* BeCdSnSiP4 (space group I-4): PBEsol+D3(BJ) calculated band gap 0.75 eV
* AgBC4N4 (space group #215): HSE06 calculated band gap 6.07 eV
* Al2InAs3 (space group Cmc21), +1.5% uniaxial strain along [001], other dimensions held: sX-LDA calculated band gap 1.45 eV
* ZrTiNi2Si2 (space group #115), with the lattice vectors of ZrTiPt2Si2: DD-RSH-CAM calculated band gap 0.38 eV
* Zr2CoNiSi2 (space group #12): HSE12s calculated band gap 0.00 eV
* SrPd2In (space group #59): TASK calculated band gap 0.00 eV
* Ag2SnTe3 (space group #36): HSE06 calculated band gap 0.59 eV; vs expt.: Ag2SnTe3 (phase not stated): band gap = 0.08 eV (thermal gap, transport)
* Ta5WNb6 (space group #71): HSEsol calculated band gap 0.00 eV
* NaLiZnS2 (space group P3m1): HSE06 calculated band gap 3.05 eV; vs expt.: NaLiZnS2 (alloy, P-3m1): band gap = 3.41 eV (UV-Vis transmission)
* SnBrI (space group Pnma), on the lattice of SnClI: HSE06 calculated band gap 2.69 eV
* Ga3Al2P2Sb3 (space group #119): HSE06 calculated band gap 0.96 eV
* In2Ga2Se3Te3 (space group #10): HSE06+D3(BJ) calculated band gap 0.00 eV
* LiUFe4P4 (space group #65): HSE06 calculated band gap 0.00 eV
* HfZr2Ni4Ge4 (space group #71), uniaxial [100] strain of -0.5%: vdW-DF2 calculated band gap 0.00 eV
* CdClI (space group P-1): HSE06+D3 calculated band gap 3.54 eV
* Sn4SSe2Te (space group P4/mmm): TASK calculated band gap 0.00 eV
* C24H20Si (space group #114): r2SCAN50 calculated band gap 7.52 eV
* B19 WIr (space group Pmma), +2.4% uniaxial strain along [001]: optB88-vdW calculated band gap 0.00 eV
* In6AsSb5 (space group Pmm2): HSE06 calculated band gap 0.17 eV
* Rb2CuRhF6 (space group #225): LDA (VWN) calculated band gap 0.81 eV
* Ge4P5N3 (space group #146): OFR2 calculated band gap 0.00 eV
* LiLa2RuO6 (space group #12), (001) biaxial strain, ε = -3.6%: HSE06 calculated band gap 2.13 eV
* KMnCl3 (space group Pm-3m): PBEsol+SOC calculated band gap 2.49 eV
* CoPdSi4 (space group P4/mmm): LDA calculated band gap 0.00 eV
* Hf3Si3N8 (space group C2): revPBE0 calculated band gap 3.70 eV
* Cs3K2AgSb2 (space group #166): PBEsol calculated band gap 1.09 eV
* Hf5Ir (space group #12), with the lattice vectors of Ta5Ir: HISS calculated band gap 0.00 eV
* Si2H2Cl4 (space group #14): evGW0@r2SCAN calculated band gap 7.72 eV
* La2Pt4GaAl3 (space group #115): PBEsol calculated band gap 0.00 eV
* Y2InGaAl3As7 (space group Cm): r²SCAN calculated band gap 1.34 eV
* BaTiO3 (space group Amm2), +5.4% shear strain between [001] and [010]: HISS+SOC calculated band gap 4.23 eV; vs expt.: unstrained BaTiO3 (tetragonal, P4mm): band gap = 3.3 eV
* BaSrH2Br4 (space group #1), P1 configuration, 67% heteroatomic pairs: PBEsol calculated band gap 4.66 eV